Calculated properties

When As1 In3 Sb2 [C2221, no. 20] is calculated with SevenNet-l3i5 (machine-learned potential), the volume is 34.2 Å³/atom. When Gd3RuO7 [Cmcm] is calculated with PBE+U, the largest spin moment on one atom is 6.840 μB. We ran optB88-vdW on an atomically thin sheet of Se4 Ti1 W1 and found that its density of states within about 0.2 eV of the Fermi level is 0.510 states/eV per atom. We ran SevenNet-0 (machine-learned potential) on Mn2 O6 Ti1 Zr1 [R3, no. 146] and found that its volume is 12.0 Å³/atom. Experiment gives ZrTiO4 (zirconium titanate, Zr/Ti disordered, Pbcn) a highest zone-centre phonon of 790 cm⁻¹ (powder, Raman spectroscopy). When ZrTiO4 (zirconium titanate) [I41/amd, no. 141] is calculated with DFT (PBEsol) (remark: without LO-TO splitting), the highest zone-center phonon is 899 cm-1. When Ba1 Bi1 Cl1 O2 [Cmcm, no. 63] ((001) biaxial strain, ε∥ = +2%, ε⊥ = 0) is calculated with PBE+D4, the hole mass (harmonic mean over directions) is 2.801 m_e. When Al1 In1 N8 Y6 [C2/m, no. 12] (uniaxial strain ε = +0.75% along [100]) is calculated with DFT (PBEsol) (remark: without LO-TO splitting), the highest zone-center phonon is 599 cm-1. Experimentally, MgAu (Pm-3m) has a volume of 17.48 Å³/atom (diffraction). When B2 MgAu is calculated with DFT (PBE), the volume is 18.0 Å³/atom. When SnSi4C5 [R3m] (+0.5% biaxial strain in the (0001) plane) is calculated with DFT (PBE), the hole mass (harmonic mean over directions) is 0.610 m_e, the energy relative to the unstrained cell is 0.839 meV/atom and the mean in-plane stress, positive in tension is 2.382 GPa. We ran DFT (r2SCAN) on Ge1 Nb1 Si1 Ti1 [Pmm2, no. 25] ((001) biaxial strain, ε∥ = +2%, ε⊥ = 0) and found that its density of states within about 0.2 eV of the Fermi level is 0.513 states/eV per atom, its energy relative to the unstrained cell is 14.99 meV/atom and its mean in-plane stress, positive in tension is 7.365 GPa. We ran PBE+D3(BJ) on S4 Ti1 Zr1 [P-3m1, no. 164] (biaxially strained by +2% in the (0001) plane) and found that its volume is 20.5 Å³/atom. When Hf1 O8 Ti3 [P2/m, no. 10] (biaxially strained by +1.2% in the (001) plane) is calculated with PET-MAD-S 1.6 (machine-learned potential), the energy relative to the unstrained cell is 3.095 meV/atom and the mean in-plane stress, positive in tension is 3.809 GPa. When HgF (mercury(I) fluoride) [P63mc, no. 186] is calculated with PBEsol+D3(BJ) (remark: doubtful: it includes the strain energy of another functional's geometry), the energy relative to the I4/mmm structure is 294.3 meV/atom. When Mo3 W2 [C2/m, no. 12] (uniaxial strain ε = -0.75% along [100]) is calculated with EAM (force field), the energy relative to the unstrained cell is 1.040 meV/atom and the uniaxial stress, positive in tension is -2.803 GPa. When As1 Fe4 Hf2 In1 [R-3m, no. 166] is calculated with revPBE (remark: doubtful: it includes the strain energy of another functional's geometry), the formation energy is -0.12 eV/atom. Experimentally, SrTiO3 (cubic perovskite, Pm-3m) at ambient pressure has a smallest direct gap of 3.75 eV. When SrTiO3 [Amm2] (at 6 GPa) is calculated with HSEsol, the calculated smallest direct gap is 3.627 eV. We ran hybrid DFT (HSE06) on Sn2TiZrO6 [P4/mmm] and found that its calculated band gap is 2.50 eV. We ran DFT (PBEsol) on Cu2 Ga1 O4 Sc1 [P-3m1, no. 164] (uniaxial strain ε = -0.8% along [0001]) and found that its lattice constant a is 3.102 Å, its lattice constant c is 11.30 Å, its density is 5.394 g/cm³, its mean distance to the nearest neighbour is 1.876 Å, its shortest distance from Ga to its first shell of neighbours is 2.031 Å and its longest distance from Ga to its first shell of neighbours is 2.031 Å. We ran revPBE on O8 Pb1 Sn3 [Cmmm, no. 65] (remark: without LO-TO splitting) and found that its highest zone-center phonon is 653 cm-1. Experimentally, unstrained BaTiO3 (Pm-3m) has a volume of 12.89 Å³/atom (diffraction). When cubic BTO (biaxially strained by +1% in the (001) plane) is calculated with DFT (PBE), the volume is 13.2 Å³/atom. Measurements on Mo0.25W0.75S2 (alloy, P63/mmc) find a band gap of 2.27 eV (1 layer, 300 K, scanning tunnelling spectroscopy). We ran GW (G0W0@PBE) on Mo1 S8 W3 [Pmm2, no. 25] (biaxially strained by -3.6% in the (010) plane) and found that its calculated smallest direct gap is 1.580 eV. We ran HSE06@PBE on GeSiO4 [C2] (+1.6% biaxial strain in the (001) plane, other dimensions held) and found that its calculated smallest direct gap is 6.426 eV. We ran DFT (PBEsol) on Heusler TiRu2Al [Fm-3m] and found that its volume is 13.7 Å³/atom. When Bi3SbSe3Te3 [R3m] (+1.5% shear strain between [11-20] and [1-100]) is calculated with DFT (LDA) (remark: doubtful: the gap is so narrow that the bands may be crossed or inverted), the calculated smallest direct gap is 0.101 eV.